Simulation summary

tetragonal CdRuNi2C (P4/mmm), +4.5% uniaxial deformation along [100] by WC => electronic DOS in a window of about ±0.2 eV centered on the Fermi energy 0.489 states/eV per atom
MgS (P3m1) by SG4 (remark: doubtful: it includes the strain energy of another functional's geometry) => enthalpy of formation -1.31 eV per atom [expt.: MgS (Fm-3m): formation enthalpy -345 kJ/mol, or -1.79 eV/atom (298 K, thermochemical tables)]
tetragonal Sc2FeAl4Sn2 (I4/mmm) by HSE06 hybrid DFT => lowest zone-center optical phonon frequency (negative if imaginary) 66.45 1/cm
Co4Ni (Immm), +2% biaxial strain in the (100) plane, other dimensions held by DFT (PBEsol) => magnetic moment 1.43 μB/atom